Calculated properties

Task: estimate the r²SCAN+U result for tetragonal spinel iron chromite.
Answer: volume per atom 10.6 A^3/atom
When FeCr2O4 (Fd-3m) is measured, the volume is 10.50 Å³/atom (diffraction).

Task: estimate the r2SCAN meta-GGA result for MnFe4Ga (P-1, #2).
Answer: volume per atom 12.5 A^3/atom

Q: What does r2SCAN meta-GGA give for MgGa2SiN4 (I-42m)?
A: The volume per atom is 10.9 A^3/atom.

Q: What does r²SCAN+U give for SrCu3Mn4O12 (Im-3, #204)?
A: The volume per atom is 9.5 A^3/atom.

Task: estimate the r2SCAN meta-GGA result for MgNi3Ge2 (P63/mmc).
Answer: volume per atom 13.1 A^3/atom

Task: estimate the r2SCAN meta-GGA result for Zr2TiN2 (R-3m).
Answer: volume per atom 13.4 A^3/atom

Q: What does r2SCAN meta-GGA give for Ta5Ga3 (I4/mcm, #140)?
A: The volume per atom is 16.6 A^3/atom.

Task: estimate the rev-vdW-DF2 result for Sb3Te2S (P-3m1, #164).
Answer: volume per atom 30.1 A^3/atom

Task: estimate the r2SCAN meta-GGA result for Mg3TeO6 (magnesium orthotellurate) (R-3, #148).
Answer: volume per atom 11.0 A^3/atom

Q: What does r2SCAN meta-GGA give for RbNaCdO2 (C2/m, #12)?
A: The volume per atom is 17.8 A^3/atom.

Q: What does r²SCAN+rVV10 give for Ca2P2O7·2H2O (P-1, #2)?
A: The volume per atom is 10.8 A^3/atom.
As measured, it has a volume of 11.17 Å³/atom (diffraction).

Task: estimate the r²SCAN+U result for AgCuFeO4 (C2/m, #12).
Answer: volume per atom 11.7 A^3/atom